## monoclinic CuTaO₃ in C2/m
M06-SX results
theoretical minimum vertical band gap: 3.519 eV
experiment: CuTaO3 (R-3c): band gap 2.23 eV (powder, diffuse reflectance)

## rhombohedral NaClF₂ in R3̄m
DD-RSH-CAM results
theoretical minimum vertical band gap: 7.798 eV

## orthorhombic Li₃TaSe₂Te₂ in Cmm2
PBEsol results
theoretical minimum vertical band gap: 2.312 eV

## tetragonal K₂CdGeSe₄ in I4̄2m
HSE06 results
theoretical minimum vertical band gap: 2.873 eV